Relaxed structures from a DFT study of Ce on Li's site in LiTaO3 (R3c)

They can include metastable forms and reference structures, such as a clean host or a free molecule. Learned potentials proposed many of the starting structures, and made any amorphous part.

A periodic cell (CeLi15O48Ta16, charge +3), relaxed in r2SCAN with forces of up to 0.12 eV/Å left:
80
Lattice="5.1374 -8.8982 0 -5.1374 -8.8982 0 -5.1374 -2.9661 -9.201" pbc="T T T"
Li -7.665 -16.292 -9.147
Li -2.599 -16.293 -9.148
Li -5.129 -11.904 -9.149
Ta -7.557 -10.322 -8.456
Ta -2.693 -10.282 -8.455
Ta -5.157 -6.095 -8.458
Ta -5.136 -14.83 -8.412
O -4.182 -19.549 -7.66
O -1.523 -11.644 -7.652
O -4.562 -4.39 -7.665
O -4.124 -16.165 -7.48
O -1.642 -15.062 -7.472
O -6.796 -15.035 -7.48
O -4.479 -13.284 -7.487
O -6.68 -11.691 -7.472
O -4.263 -10.548 -7.461
O -6.997 -8.827 -7.464
O -1.937 -8.836 -7.478
O -4.138 -7.319 -7.462
Li -5.131 -17.834 -6.959
Li -7.738 -13.326 -6.96
Li -2.534 -13.326 -6.956
Li -5.133 -8.897 -6.744
Ta 0.001 -11.869 -6.209
Ta -2.577 -16.319 -6.138
Ta -5.127 -11.877 -6.139
Ta -2.563 -7.406 -6.138
O -1.031 -13.173 -5.299
O -0.609 -10.314 -5.301
O -3.484 -3.209 -5.3
O -3.54 -17.675 -5.201
O -3.236 -14.783 -5.199
O -6.12 -13.212 -5.195
O -3.471 -12.029 -5.197
O -0.908 -7.596 -5.193
O -3.255 -5.889 -5.202
O -5.77 -10.348 -5.136
O -3.56 -8.726 -5.134
O -6.073 -7.62 -5.13
Li -0.043 -14.784 -4.634
Li -2.501 -10.368 -4.641
Li 0.004 -5.931 -4.595
Li -2.58 -1.545 -4.648
Ta -2.592 -13.377 -3.925
Ta -5.137 -8.9 -3.865
Ta -0.01 -8.867 -3.928
Ta -2.533 -4.456 -3.928
O -1.517 -14.63 -2.964
O -1.877 -11.832 -2.951
O -1.631 -9.159 -2.963
O -1.973 -2.898 -2.969
O -4.21 -13.538 -2.915
O 0.919 -13.506 -2.944
O 0.968 -10.249 -2.941
O 0.661 -7.378 -2.918
O -1.578 -5.775 -2.915
O -1.565 -17.989 -2.722
O -4.181 -10.162 -2.724
O -4.516 -7.444 -2.721
Li -2.535 -16.266 -2.277
Li 0.001 -11.862 -2.278
Li -2.542 -7.465 -2.282
Li -0.054 -2.962 -2.283
Ta 0.057 -14.664 -1.635
Ta -2.446 -10.514 -1.637
Ta 2.401 -10.426 -1.637
Ta 0.002 -5.939 -1.635
O -1.108 -15.965 -0.637
O -0.661 -13.247 -0.599
O -3.566 -11.665 -0.579
O 1.532 -11.749 -0.598
O -0.865 -10.598 -0.596
O 1.974 -8.869 -0.584
O -2.995 -8.849 -0.644
O -0.957 -7.255 -0.607
O -3.518 -6.156 -0.579
O 1.624 -6.106 -0.605
O -0.655 -4.44 -0.609
O -1.024 -1.88 -0.64
Ce -5.137 -8.898 -0.397

A periodic cell (CeLi15O48Ta16, charge +1), relaxed in r2SCAN with forces of up to 0.29 eV/Å left:
80
Lattice="5.1374 -8.8982 0 -5.1374 -8.8982 0 -5.1374 -2.9661 -9.201" pbc="T T T"
Li -2.588 -16.287 -9.122
Li -5.134 -11.885 -9.127
Li -2.528 -7.406 -9.127
Ta -7.589 -10.328 -8.452
Ta -2.684 -10.304 -8.454
Ta -5.141 -6.069 -8.453
Ta -5.138 -14.835 -8.425
O -4.195 -19.52 -7.618
O -1.543 -11.661 -7.611
O -4.543 -4.404 -7.623
O -4.119 -16.168 -7.467
O -6.808 -15.043 -7.472
O -4.489 -13.296 -7.453
O -4.28 -10.558 -7.451
O -6.999 -8.826 -7.45
O -4.143 -7.333 -7.457
O -1.635 -15.052 -7.446
O -6.699 -11.69 -7.445
O -1.944 -8.855 -7.433
Li -5.13 -17.823 -6.931
Li -2.541 -13.328 -6.921
Li -2.6 -4.435 -6.912
Li -5.131 -8.899 -6.766
Ta -0.003 -11.866 -6.233
Ta -2.57 -16.311 -6.133
Ta -5.132 -11.871 -6.134
Ta -2.557 -7.417 -6.133
O -1.038 -13.165 -5.285
O -0.609 -10.319 -5.283
O -3.487 -3.213 -5.3
O -3.537 -17.675 -5.188
O -3.24 -14.78 -5.186
O -6.132 -13.22 -5.184
O -3.475 -12.022 -5.181
O -0.901 -7.596 -5.182
O -3.268 -5.893 -5.197
O -5.782 -10.357 -5.108
O -3.551 -8.728 -5.111
O -6.074 -7.609 -5.114
Li -0.045 -14.764 -4.626
Li -2.486 -10.367 -4.626
Li 0.002 -5.922 -4.58
Li -2.59 -1.557 -4.633
Ta -2.578 -13.357 -3.907
Ta -5.136 -8.903 -3.853
Ta 0.002 -8.888 -3.908
Ta -2.557 -4.458 -3.92
O -1.524 -14.638 -2.964
O -1.638 -9.16 -2.965
O -1.982 -2.898 -2.974
O -4.211 -13.537 -2.903
O 0.912 -13.501 -2.94
O -1.878 -11.836 -2.931
O 0.962 -10.252 -2.927
O 0.656 -7.385 -2.901
O -1.589 -5.778 -2.905
O -1.589 -17.981 -2.706
O -4.179 -10.182 -2.707
O -4.508 -7.432 -2.697
Li -2.554 -16.249 -2.261
Li 0.004 -11.862 -2.255
Li -2.53 -7.462 -2.271
Li -0.057 -2.973 -2.28
Ta 0.049 -14.694 -1.617
Ta -2.463 -10.483 -1.616
Ta 2.44 -10.427 -1.621
Ta -0.008 -5.934 -1.609
O -1.176 -15.876 -0.607
O -0.661 -13.238 -0.573
O -3.56 -11.684 -0.552
O 1.524 -11.743 -0.572
O -0.863 -10.59 -0.572
Ce -5.154 -8.89 -0.552
O 1.959 -8.86 -0.556
O -2.92 -8.825 -0.633
O -0.937 -7.251 -0.573
O -3.503 -6.137 -0.555
O 1.597 -6.088 -0.574
O -0.672 -4.467 -0.575
O -1.042 -1.966 -0.635

A periodic cell (CeLi15O48Ta16, charge +1, atomic moments summing to 1.7 μB), relaxed in r2SCAN with forces of up to 0.22 eV/Å left:
80
Lattice="5.1374 -8.8982 0 -5.1374 -8.8982 0 -5.1374 -2.9661 -9.201" pbc="T T T"
Li -7.666 -16.294 -9.148
Li -2.588 -16.3 -9.148
Li -5.131 -11.895 -9.148
Ta -7.578 -10.337 -8.468
Ta -2.676 -10.302 -8.475
Ta -5.148 -6.072 -8.469
Ta -5.132 -14.846 -8.44
O -4.179 -19.522 -7.613
O -1.548 -11.648 -7.614
O -4.553 -4.409 -7.622
O -4.12 -16.18 -7.483
O -1.64 -15.059 -7.463
O -6.8 -15.024 -7.484
O -4.49 -13.298 -7.471
O -6.694 -11.695 -7.462
O -4.273 -10.542 -7.471
O -6.998 -8.826 -7.464
O -4.142 -7.323 -7.47
O -1.952 -8.854 -7.446
Li -5.133 -17.838 -6.95
Li -2.537 -13.329 -6.941
Li -2.602 -4.433 -6.928
Li -5.131 -8.898 -6.784
Ta -2.567 -16.32 -6.155
Ta -5.12 -11.875 -6.162
Ta 0.004 -11.864 -6.241
Ta -2.548 -7.408 -6.161
O -1.035 -13.164 -5.293
O -0.608 -10.314 -5.291
O -3.49 -3.209 -5.302
O -3.528 -17.678 -5.195
O -3.236 -14.783 -5.203
O -6.121 -13.204 -5.183
O -3.466 -12.02 -5.198
O -0.89 -7.594 -5.203
O -3.268 -5.892 -5.206
O -5.776 -10.348 -5.139
O -3.544 -8.704 -5.11
O -6.069 -7.613 -5.131
Li -5.129 -14.821 -4.585
Li -0.044 -14.771 -4.63
Li -2.492 -10.359 -4.633
Li -2.576 -1.559 -4.636
Ta -2.583 -13.365 -3.934
Ta -5.13 -8.911 -3.89
Ta 0.004 -8.879 -3.935
Ta -2.549 -4.474 -3.942
O -1.524 -14.632 -2.979
O 0.905 -13.503 -2.956
O -1.63 -9.161 -2.979
O -1.996 -2.906 -2.974
O -4.213 -13.533 -2.922
O -1.877 -11.833 -2.941
O 0.961 -10.251 -2.939
O 0.663 -7.381 -2.917
O -1.585 -5.789 -2.917
O -1.577 -17.991 -2.714
O -4.169 -10.177 -2.738
O -4.528 -7.445 -2.708
Li -2.539 -16.257 -2.271
Li 0.007 -11.87 -2.265
Li -2.537 -7.467 -2.286
Li -0.064 -2.971 -2.29
Ta 0.049 -14.688 -1.635
Ta -2.445 -10.484 -1.631
Ta 2.434 -10.428 -1.637
Ta 0.003 -5.935 -1.633
O -2.9 -8.827 -0.652
O -1.163 -15.88 -0.619
O -0.664 -13.235 -0.594
O 1.532 -11.75 -0.588
O -3.565 -11.661 -0.569
O -0.852 -10.598 -0.602
O 1.951 -8.872 -0.573
O -0.926 -7.24 -0.582
O -3.509 -6.151 -0.572
O 1.607 -6.082 -0.596
O -0.661 -4.458 -0.598
O -1.056 -1.96 -0.645
Ce -5.141 -8.886 -0.497

A periodic cell (CeLi15O48Ta16, charge -1), relaxed in r2SCAN with forces of up to 0.36 eV/Å left:
80
Lattice="5.1374 -8.8982 0 -5.1374 -8.8982 0 -5.1374 -2.9661 -9.201" pbc="T T T"
Li -7.668 -16.29 -9.167
Li -2.577 -16.288 -9.129
Li -5.136 -11.882 -9.133
Ta -5.138 -14.852 -8.456
Ta -7.587 -10.354 -8.496
Ta -2.689 -10.314 -8.49
Ta -5.122 -6.093 -8.506
O -4.217 -19.501 -7.614
O -1.566 -11.684 -7.626
O -4.576 -4.431 -7.596
O -4.132 -16.183 -7.483
O -1.65 -15.063 -7.479
O -6.817 -15.033 -7.49
O -4.496 -13.314 -7.452
O -6.714 -11.715 -7.46
O -4.293 -10.556 -7.472
O -4.142 -7.358 -7.479
O -7.028 -8.85 -7.423
O -1.961 -8.88 -7.425
Li -5.133 -17.835 -6.941
Li -2.538 -13.346 -6.924
Li -2.606 -4.448 -6.912
Li -5.145 -8.92 -6.789
Ta 0.01 -11.862 -6.287
Ta -2.538 -16.31 -6.179
Ta -5.125 -11.873 -6.167
Ta -2.552 -7.423 -6.168
O -1.038 -13.15 -5.265
O -0.63 -10.317 -5.292
O -3.482 -3.209 -5.32
O -3.522 -17.666 -5.175
O -3.248 -14.789 -5.205
O -6.129 -13.212 -5.179
O -3.479 -12.016 -5.191
O -0.891 -7.591 -5.213
O -3.28 -5.894 -5.22
O -5.783 -10.352 -5.135
O -3.543 -8.704 -5.099
O -6.062 -7.599 -5.118
Li -2.58 -1.559 -4.66
Li -5.122 -14.815 -4.585
Li -0.037 -14.749 -4.621
Li -2.492 -10.361 -4.626
Ta 0.009 -8.916 -3.968
Ta -2.567 -4.471 -3.956
Ta -2.557 -13.377 -3.946
Ta -5.134 -8.915 -3.878
O -1.53 -14.671 -2.967
O 0.895 -13.511 -2.976
O -1.658 -9.172 -3.003
O -2.007 -2.91 -2.978
O -4.228 -13.548 -2.933
O -1.91 -11.881 -2.894
O 0.945 -10.272 -2.941
O 0.622 -7.412 -2.899
O -1.606 -5.795 -2.93
O -1.6 -17.981 -2.71
O -4.188 -10.202 -2.742
O -4.505 -7.457 -2.69
Li -2.58 -16.253 -2.283
Li -0.007 -11.898 -2.263
Li -2.518 -7.479 -2.3
Li -0.056 -2.993 -2.304
Ta -2.443 -10.457 -1.659
Ta 2.438 -10.425 -1.651
Ta 0.003 -5.939 -1.659
Ta 0.061 -14.716 -1.64
O -2.905 -8.797 -0.668
O -1.053 -1.982 -0.661
O -1.15 -15.874 -0.572
O -0.662 -13.239 -0.592
O 1.531 -11.741 -0.572
O -0.864 -10.581 -0.577
O 1.936 -8.868 -0.57
O -0.908 -7.227 -0.553
O -3.492 -6.119 -0.567
O 1.624 -6.092 -0.616
O -0.681 -4.479 -0.599
O -3.578 -11.659 -0.549
Ce -5.139 -8.913 -0.538

A periodic cell (CeLi15O48Ta16, charge -1, atomic moments summing to 1.7 μB), relaxed in r2SCAN with forces of up to 0.19 eV/Å left:
80
Lattice="5.1374 -8.8982 0 -5.1374 -8.8982 0 -5.1374 -2.9661 -9.201" pbc="T T T"
Li -7.668 -16.283 -9.17
Li -2.578 -16.281 -9.142
Li -5.127 -11.884 -9.135
Ta -5.13 -14.847 -8.46
Ta -7.572 -10.336 -8.491
Ta -2.672 -10.311 -8.498
Ta -5.124 -6.081 -8.498
O -4.196 -19.502 -7.613
O -1.551 -11.671 -7.618
O -4.561 -4.424 -7.585
O -4.126 -16.182 -7.482
O -1.645 -15.052 -7.469
O -6.815 -15.028 -7.498
O -6.702 -11.703 -7.46
O -4.278 -10.553 -7.473
O -4.142 -7.345 -7.472
O -4.491 -13.312 -7.449
O -1.957 -8.878 -7.415
O -7.014 -8.843 -7.424
Li -5.131 -17.833 -6.949
Li -2.532 -13.334 -6.936
Li -2.595 -4.44 -6.914
Li -5.131 -8.912 -6.783
Ta 0.019 -11.857 -6.277
Ta -2.546 -16.303 -6.178
Ta -5.116 -11.866 -6.177
Ta -2.539 -7.41 -6.18
O -1.028 -13.148 -5.267
O -0.621 -10.317 -5.285
O -3.478 -3.199 -5.305
O -3.517 -17.662 -5.17
O -3.251 -14.788 -5.195
O -6.123 -13.204 -5.182
O -3.466 -12.011 -5.192
O -0.886 -7.588 -5.206
O -3.269 -5.887 -5.208
O -5.777 -10.346 -5.132
O -3.541 -8.696 -5.101
O -6.061 -7.594 -5.13
Li -2.569 -1.552 -4.653
Li -5.123 -14.812 -4.582
Li -0.032 -14.755 -4.631
Li -2.492 -10.344 -4.638
Ta -2.565 -13.371 -3.955
Ta 0.016 -8.9 -3.968
Ta -2.553 -4.473 -3.958
Ta -5.128 -8.906 -3.898
O -1.525 -14.657 -2.973
O 0.9 -13.5 -2.965
O -1.649 -9.16 -2.989
O -1.997 -2.909 -2.965
O -4.223 -13.53 -2.925
O -1.902 -11.871 -2.894
O 0.949 -10.267 -2.942
O 0.637 -7.401 -2.896
O -1.596 -5.793 -2.918
O -1.596 -17.978 -2.713
O -4.181 -10.179 -2.726
O -4.512 -7.443 -2.694
Li -2.563 -16.253 -2.288
Li -0.001 -11.883 -2.252
Li -2.526 -7.472 -2.299
Li -0.056 -2.978 -2.299
Ta -2.433 -10.455 -1.655
Ta 2.441 -10.42 -1.653
Ta 0.012 -5.929 -1.659
Ta 0.055 -14.7 -1.645
O -1.148 -15.876 -0.589
O -0.664 -13.238 -0.591
O 1.527 -11.746 -0.58
O -3.574 -11.648 -0.551
O -0.853 -10.581 -0.587
O 1.929 -8.874 -0.566
O -2.907 -8.807 -0.641
O -0.904 -7.227 -0.551
O -3.491 -6.129 -0.569
O 1.624 -6.082 -0.609
O -0.672 -4.475 -0.59
O -1.061 -1.976 -0.645
Ce -5.135 -8.897 -0.517

A periodic cell (CeLi15O48Ta16, charge -3), relaxed in r2SCAN with forces of up to 0.34 eV/Å left:
80
Lattice="5.1374 -8.8982 0 -5.1374 -8.8982 0 -5.1374 -2.9661 -9.201" pbc="T T T"
Li -7.681 -16.272 -9.194
Li -2.577 -16.263 -9.127
Li -5.129 -11.866 -9.121
Ta -5.141 -14.845 -8.47
Ta -7.616 -10.347 -8.509
Ta -2.692 -10.29 -8.509
Ta -5.139 -6.058 -8.52
O -4.243 -19.469 -7.607
O -1.589 -11.675 -7.562
O -4.14 -16.182 -7.479
O -6.827 -15.029 -7.499
O -1.665 -15.037 -7.479
O -6.722 -11.717 -7.465
O -4.319 -10.548 -7.494
O -4.154 -7.36 -7.464
O -4.545 -4.431 -7.549
O -4.504 -13.31 -7.442
O -7.047 -8.869 -7.391
O -1.958 -8.895 -7.379
Li -2.555 -13.334 -6.885
Li -0.02 -8.923 -6.906
Li -2.608 -4.437 -6.905
Li -5.151 -8.907 -6.799
Ta -0.001 -11.86 -6.299
Ta -2.542 -16.304 -6.187
Ta -5.133 -11.853 -6.187
Ta -2.571 -7.407 -6.196
O -0.622 -10.318 -5.26
O -3.468 -3.179 -5.307
O -3.258 -14.793 -5.184
O -6.129 -13.207 -5.183
O -1.036 -13.15 -5.244
O -3.481 -12.013 -5.192
O -0.894 -7.58 -5.212
O -3.287 -5.893 -5.198
O -3.521 -17.648 -5.139
O -5.785 -10.337 -5.136
O -3.544 -8.698 -5.088
O -6.051 -7.588 -5.127
Li -7.715 -10.443 -4.673
Li -5.135 -14.808 -4.586
Li -0.047 -14.731 -4.625
Li -2.495 -10.334 -4.642
Ta -0.007 -8.908 -3.972
Ta -2.584 -4.454 -3.982
Ta -2.572 -13.368 -3.947
Ta -5.13 -8.9 -3.886
O -1.536 -14.685 -2.969
O 0.879 -13.491 -2.987
O -1.681 -9.152 -2.989
O -1.996 -2.905 -2.977
O -4.252 -13.532 -2.928
O -1.914 -11.895 -2.858
O 0.913 -10.269 -2.914
O 0.626 -7.418 -2.877
O -1.613 -5.785 -2.921
O -1.604 -17.961 -2.713
O -4.197 -10.208 -2.746
O -4.508 -7.465 -2.673
Li -2.599 -16.243 -2.297
Li -2.531 -7.472 -2.295
Li -0.074 -2.977 -2.317
Li -0.016 -11.895 -2.244
Ta 0.057 -14.705 -1.653
Ta -2.457 -10.447 -1.658
Ta 2.441 -10.426 -1.676
Ta -0.022 -5.938 -1.669
O -1.046 -2.029 -0.687
O -0.662 -13.214 -0.606
O 1.526 -11.733 -0.572
O -0.871 -10.554 -0.575
O -2.979 -8.83 -0.623
O -0.937 -7.256 -0.574
O -3.484 -6.103 -0.575
O 1.618 -6.082 -0.631
O -1.131 -15.827 -0.533
O -3.576 -11.673 -0.546
O 1.994 -8.876 -0.536
O -0.677 -4.529 -0.544
Ce -5.222 -8.924 -0.443

A periodic cell (CeLi15O48Ta16, atomic moments summing to 0.9 μB), relaxed in r2SCAN with forces of up to 0.21 eV/Å left:
80
Lattice="5.1374 -8.8982 0 -5.1374 -8.8982 0 -5.1374 -2.9661 -9.201" pbc="T T T"
Li -7.666 -16.292 -9.142
Li -2.584 -16.293 -9.123
Li -5.128 -11.884 -9.13
Ta -7.572 -10.341 -8.469
Ta -2.679 -10.299 -8.474
Ta -5.13 -6.084 -8.479
Ta -5.134 -14.845 -8.434
O -4.192 -19.508 -7.603
O -1.559 -11.653 -7.599
O -4.57 -4.411 -7.595
O -4.124 -16.176 -7.472
O -6.809 -15.027 -7.473
O -4.279 -10.546 -7.458
O -4.144 -7.336 -7.451
O -1.638 -15.057 -7.45
O -4.489 -13.306 -7.447
O -6.697 -11.702 -7.448
O -1.955 -8.858 -7.421
O -7.018 -8.843 -7.424
Li -5.131 -17.831 -6.93
Li -2.533 -13.333 -6.921
Li -2.609 -4.435 -6.913
Li -5.136 -8.903 -6.768
Ta -2.554 -16.306 -6.157
Ta -5.119 -11.872 -6.153
Ta 0.011 -11.858 -6.248
Ta -2.548 -7.413 -6.15
O -1.031 -13.15 -5.263
O -0.618 -10.315 -5.274
O -3.483 -3.207 -5.291
O -3.522 -17.662 -5.163
O -3.25 -14.787 -5.186
O -6.127 -13.209 -5.171
O -3.47 -12.014 -5.184
O -0.892 -7.59 -5.193
O -3.274 -5.893 -5.194
O -5.778 -10.349 -5.118
O -3.541 -8.71 -5.092
O -6.059 -7.608 -5.113
Li -0.043 -14.762 -4.62
Li -2.49 -10.362 -4.615
Li 0.005 -5.921 -4.572
Li -2.577 -1.553 -4.629
Ta -2.575 -13.374 -3.934
Ta -5.133 -8.909 -3.874
Ta 0.011 -8.893 -3.942
Ta -2.554 -4.47 -3.939
O -1.523 -14.647 -2.965
O -1.639 -9.158 -2.964
O -2 -2.904 -2.961
O -4.223 -13.53 -2.91
O 0.898 -13.499 -2.948
O -1.905 -11.856 -2.895
O 0.953 -10.264 -2.923
O 0.64 -7.395 -2.89
O -1.599 -5.788 -2.907
O -1.591 -17.987 -2.699
O -4.179 -10.178 -2.718
O -4.522 -7.442 -2.684
Li -2.558 -16.253 -2.264
Li -2.532 -7.468 -2.268
Li -0.061 -2.973 -2.282
Li -0.005 -11.876 -2.249
Ta 0.051 -14.697 -1.626
Ta -2.437 -10.464 -1.629
Ta 2.437 -10.426 -1.63
Ta 0.005 -5.928 -1.643
O -1.165 -15.867 -0.592
O -0.663 -13.232 -0.581
O 1.53 -11.747 -0.571
O -0.85 -10.582 -0.579
O 1.948 -8.87 -0.556
O -2.927 -8.82 -0.623
O -0.924 -7.232 -0.555
O -3.503 -6.135 -0.56
O 1.607 -6.083 -0.584
O -0.672 -4.467 -0.581
O -1.059 -1.97 -0.638
O -3.563 -11.658 -0.541
Ce -5.158 -8.892 -0.484

A periodic cell (CeLi15O48Ta16, atomic moments summing to 2.5 μB), relaxed in r2SCAN with forces of up to 0.13 eV/Å left:
80
Lattice="5.1374 -8.8982 0 -5.1374 -8.8982 0 -5.1374 -2.9661 -9.201" pbc="T T T"
Li -7.675 -16.287 -9.148
Li -2.583 -16.294 -9.131
Li -5.127 -11.884 -9.133
Ta -7.573 -10.341 -8.47
Ta -2.679 -10.298 -8.474
Ta -5.133 -6.08 -8.481
Ta -5.135 -14.846 -8.431
O -4.19 -19.508 -7.594
O -1.562 -11.651 -7.589
O -4.565 -4.411 -7.586
O -4.126 -16.179 -7.473
O -6.809 -15.026 -7.473
O -4.277 -10.546 -7.459
O -4.144 -7.332 -7.451
O -1.64 -15.056 -7.449
O -4.488 -13.305 -7.449
O -6.696 -11.702 -7.448
O -1.954 -8.86 -7.421
O -7.014 -8.843 -7.427
Li -5.134 -17.832 -6.932
Li -2.532 -13.333 -6.922
Li -2.606 -4.434 -6.913
Li -5.135 -8.902 -6.771
Ta -2.554 -16.307 -6.159
Ta -5.119 -11.871 -6.156
Ta 0.012 -11.861 -6.242
Ta -2.553 -7.409 -6.156
O -1.032 -13.155 -5.262
O -0.616 -10.313 -5.276
O -3.481 -3.205 -5.283
O -3.519 -17.663 -5.161
O -3.252 -14.79 -5.185
O -6.124 -13.205 -5.171
O -3.47 -12.014 -5.184
O -0.894 -7.59 -5.194
O -3.271 -5.891 -5.192
O -5.775 -10.346 -5.121
O -3.544 -8.706 -5.09
O -6.062 -7.608 -5.111
Li -0.041 -14.764 -4.623
Li -2.491 -10.357 -4.621
Li 0.005 -5.922 -4.572
Li -2.574 -1.553 -4.632
Ta -2.578 -13.373 -3.937
Ta -5.132 -8.909 -3.874
Ta 0.01 -8.89 -3.946
Ta -2.551 -4.47 -3.94
O -1.523 -14.646 -2.964
O -1.64 -9.16 -2.965
O -1.994 -2.905 -2.955
O -4.223 -13.53 -2.91
O 0.9 -13.5 -2.947
O -1.904 -11.86 -2.893
O 0.952 -10.264 -2.924
O 0.642 -7.395 -2.892
O -1.599 -5.791 -2.908
O -1.591 -17.987 -2.694
O -4.18 -10.173 -2.717
O -4.525 -7.444 -2.681
Li -2.554 -16.254 -2.269
Li -2.533 -7.47 -2.274
Li -0.061 -2.971 -2.279
Li -0.006 -11.876 -2.248
Ta 0.047 -14.689 -1.63
Ta -2.434 -10.463 -1.632
Ta 2.432 -10.428 -1.635
Ta 0.005 -5.929 -1.642
O -1.16 -15.875 -0.593
O -0.669 -13.232 -0.581
O 1.526 -11.753 -0.577
O -0.849 -10.585 -0.579
O 1.95 -8.876 -0.554
O -2.921 -8.824 -0.619
O -0.923 -7.231 -0.554
O -3.513 -6.141 -0.558
O 1.61 -6.085 -0.588
O -0.669 -4.466 -0.584
O -1.065 -1.966 -0.629
O -3.568 -11.652 -0.542
Ce -5.151 -8.892 -0.468

A periodic cell (CeLi15O48Ta16, charge +2, atomic moments summing to 0.9 μB), relaxed in r2SCAN with forces of up to 0.20 eV/Å left:
80
Lattice="5.1374 -8.8982 0 -5.1374 -8.8982 0 -5.1374 -2.9661 -9.201" pbc="T T T"
Li -5.127 -11.897 -9.151
Li -7.671 -16.293 -9.149
Li -2.595 -16.299 -9.15
Ta -7.573 -10.332 -8.458
Ta -2.677 -10.291 -8.46
Ta -5.157 -6.078 -8.459
Ta -5.137 -14.831 -8.419
O -4.169 -19.535 -7.626
O -1.541 -11.638 -7.619
O -4.557 -4.41 -7.633
O -4.126 -16.169 -7.48
O -1.644 -15.061 -7.466
O -6.798 -15.032 -7.48
O -4.475 -13.285 -7.486
O -6.681 -11.694 -7.465
O -4.263 -10.549 -7.465
O -6.996 -8.827 -7.468
O -1.936 -8.836 -7.47
O -4.139 -7.321 -7.464
Li -5.131 -17.837 -6.953
Li -7.742 -13.327 -6.952
Li -2.531 -13.324 -6.948
Li -5.133 -8.898 -6.762
Ta 0.001 -11.868 -6.228
Ta -2.574 -16.319 -6.145
Ta -5.129 -11.875 -6.146
Ta -2.562 -7.411 -6.144
O -1.034 -13.167 -5.297
O -0.603 -10.314 -5.298
O -3.487 -3.214 -5.298
O -3.534 -17.676 -5.201
O -3.234 -14.784 -5.201
O -6.12 -13.212 -5.196
O -3.473 -12.023 -5.197
O -0.908 -7.596 -5.195
O -3.259 -5.894 -5.204
O -5.773 -10.347 -5.137
O -3.559 -8.73 -5.135
O -6.07 -7.619 -5.133
Li -0.046 -14.777 -4.636
Li -2.494 -10.367 -4.638
Li 0.005 -5.931 -4.587
Li -2.583 -1.551 -4.646
Ta -2.587 -13.364 -3.925
Ta -5.137 -8.901 -3.867
Ta -0.001 -8.878 -3.925
Ta -2.547 -4.459 -3.927
O -1.517 -14.628 -2.979
O -1.629 -9.161 -2.978
O -1.976 -2.898 -2.984
O -4.209 -13.533 -2.919
O 0.915 -13.505 -2.942
O -1.874 -11.828 -2.949
O 0.969 -10.253 -2.939
O 0.665 -7.38 -2.923
O -1.584 -5.778 -2.918
O -1.572 -17.992 -2.732
O -4.175 -10.166 -2.731
O -4.515 -7.436 -2.731
Li -2.539 -16.258 -2.276
Li 0.002 -11.862 -2.275
Li -2.533 -7.466 -2.28
Li -0.059 -2.97 -2.28
Ta 0.036 -14.677 -1.62
Ta -2.447 -10.49 -1.621
Ta 2.422 -10.437 -1.623
Ta 0.001 -5.938 -1.628
O -2.907 -8.838 -0.651
O -1.161 -15.892 -0.646
O -0.663 -13.231 -0.601
O 1.523 -11.758 -0.598
O -3.564 -11.665 -0.574
O -0.851 -10.6 -0.596
O 1.975 -8.871 -0.581
O -0.938 -7.245 -0.594
O -3.522 -6.155 -0.576
O 1.605 -6.093 -0.592
O -0.658 -4.459 -0.598
O -1.057 -1.959 -0.646
Ce -5.139 -8.893 -0.473
